Simulation summary

Within PBEsol, Pd6PtCo7 (P4/mmm) is found to have a mean density of states in a window of roughly ±0.4 eV centred on EF of 1.200 states/eV per atom, a DOS spin polarization near EF of -73.30 % and a largest local magnetic moment (spin contribution) of 1.983 μB.

Within r²SCAN+rVV10, a freestanding sheet of CeTe3 (cerium tritelluride) (remark: doubtful) is found to have a magnetization M of 0.2 μ_B/atom.

Mn3Na2K2O6 (P-1) was studied in PBE+U, where its formation energy from the elements equals -1.8 eV atom⁻¹.

Within PBE, LiMoCs2F6 (Fm-3m) is found to have a formation energy from the elements of -2.6 eV atom⁻¹.

NiCoPd2O4 (P2/m) (-4.5% uniaxial strain along [001]) was studied in PBEsol (remark: doubtful), where its elastic strain energy equals 21.62 meV/atom.

Cd3STe2 (Cm) (at 2 GPa) was studied in HSE06@PBE, where its calculated band gap equals 1.0 eV.

Within PBE, SiC (silicon carbide) (P3m1) (+3% biaxial strain in the (10-10) plane) is found to have a c of 13.06 Å, a density ρ of 3.002 g cm⁻³, a mean nearest-neighbour distance of 1.907 Å, a minimum distance from Si to its nearest neighbors of 1.907 Å, a longest Si–X distance (X = first-shell neighbor) of 1.957 Å and an out-of-plane strain ε⊥ for the (10-10) orientation of -0.901 %. As measured, unstrained SiC (phase not stated) has a density of 3.18 g/cm³ (fibre).

Within PBE+U, InPdEu (Pnma) is found to have an a-axis lattice constant of 7.557 Å, a cell parameter along the b axis of 4.598 Å and a c of 8.611 Å. When it is measured, a = 7.483, b = 4.472, c = 8.535 Å (single crystal, single-crystal X-ray diffraction, on the paper's own axes).

PbYPS (P4/mmm) was studied in vdW-DF-cx, where its calculated band gap equals 0.0 eV.

Within PBE, Si6CGe5 (P3m1) (+0.8% biaxial strain in the (0001) plane) is found to have an out-of-plane strain ε⊥ for the (0001) orientation of -0.293 %.

BiInAsSb (R3m) (on the lattice of BiAlAsSb) was studied in LDA, where its mean density of states in a window of roughly ±0.2 eV centred on EF equals 0.545 states/eV per atom.

ZnMg2O3 (P-3m1) (-0.8% biaxial strain in the (0001) plane) was studied in PBEsol, where its V/N equals 9 Å³/atom.

Within r2SCAN, double perovskite Ba2MgTeO6 (on the lattice of MgPb2TeO6) (remark: doubtful) is found to have a hole effective mass (harmonic mean over directions) of 1.237 m_0.

Within rVV10, Ca2OsNaO6 (Fm-3m) is found to have a formation energy from the elements of -2.0 eV atom⁻¹.

Within PBE, Hg3Se2Te (Imm2) is found to have a calculated band gap of 0.0 eV.

Ba2ZrSnO6 (P4/mmm) was studied in rigid-ion Morse (force field), where its bulk modulus equals 166 GPa.

CoI2 (cobalt(II) iodide) (C2/m) was studied in PBE, where its mean density of states in a window of roughly ±0.4 eV centred on EF equals 1.080 states/eV per atom, its DOS spin polarization near EF equals -24.29 % and its largest local magnetic moment (spin contribution) equals 1.865 μB.

ScBP2 (P-3m1) (-0.75% uniaxial strain along [0001]) was studied in PBE+D3(BJ), where its a-axis lattice constant equals 3.223 Å, its c equals 12.25 Å, its density ρ equals 3.547 g cm⁻³, its mean nearest-neighbour distance equals 2.152 Å, its minimum distance from Sc to its nearest neighbors equals 2.545 Å and its longest Sc–X distance (X = first-shell neighbor) equals 2.723 Å.

Ag6SiMoO8 (R3) was studied in HSE06, where its calculated direct gap Eg,dir equals 2.233 eV.

AgCrZrSe4 (P2/m) was studied in SevenNet-l3i5 (machine-learned potential), where its formation energy from the elements equals -0.8 eV atom⁻¹.

CdRb2Se2O6 (R-3m) was studied in MACE-MPA-0 (machine-learned potential), where its V/N equals 18 Å³/atom. When it is measured, the volume is 17.07 Å³/atom (298 K, diffraction).

Within vdW-DF-cx, Ru4Ge3Sn (R3) (+2.4% biaxial strain in the (0001) plane) is found to have a calculated band gap of 0.0 eV.

MnCaSSe (Cm) (+0.8% uniaxial strain along [100]) was studied in AM05, where its largest local magnetic moment (spin contribution) equals 4.246 μB.

rock-salt tantalum carbide (Fm-3m) was studied in LAK, where its V/N equals 11 Å³/atom. Experimentally, TaC (Fm-3m) has a volume of 11.04 Å³/atom (diffraction).

antifluorite lithium telluride (Fm-3m) (-4.5% uniaxial strain along [001], other dimensions held) was studied in HSE06@PBE, where its calculated band gap equals 2.8 eV.

AlGaSc2N4 (C2/m) was studied in PBE, where its hole effective mass (harmonic mean over directions) equals 0.571 m_0.

GeSi3C6 (Cm) (-1% biaxial strain in the (001) plane) was studied in rSCAN, where its mean density of states in a window of roughly ±0.2 eV centred on EF equals 0.158 states/eV per atom.

Within PET-OMat-S+D3(BJ) (machine-learned potential), Bi3TeSe2 (P-3m1) is found to have an elastic stiffness coefficient c44 of 27.11 GPa.

Within PET-OMat-S (machine-learned potential), Ge3Sn (Cm) is found to have a Debye temperature (elastic) of 276.9 K.

Hg5S3Se2 (R3m) (+1% biaxial strain in the (0001) plane) was studied in MACE-MPA-0+D3(BJ) (machine-learned potential), where its V/N equals 28 Å³/atom.

Within PBE, LiNbO3-type lithium tantalate (-0.75% uniaxial strain along [11-20]) (remark: without LO-TO splitting) is found to have a highest phonon wavenumber at q = 0 (without LO–TO splitting) of 885 cm⁻¹.

ceria (CeO2) (Fm-3m) (-2% biaxial strain in the (111) plane) was studied in PBEsol (remark: without LO-TO splitting), where its highest phonon wavenumber at q = 0 (without LO–TO splitting) equals 446 cm⁻¹. Experimentally, unstrained CeO2 (fluorite, Fm-3m) has a highest zone-centre phonon of 465 cm⁻¹.